First-principles data

| Crystal | Symmetry | Functional | Result | expt. |
|---|---|---|---|---|
| Sr2AlBiO6 | I4/m | AK13 | calculated minimum vertical band gap 1.533 eV | - |
| BiSbO4 | Cm | r2SCAN | average distance from the Sb site to its 6 nearest neighbors 1.979 Å | - |
| AgGaZn5 | P4/mmm | HSE06 | bulk modulus B0 64 GPa | - |
| CuInS2 | R3m | PET-OMAD-S (machine-learned potential) | bulk modulus B0 67 GPa | CuInS2 (I-42d): bulk modulus 75 GPa |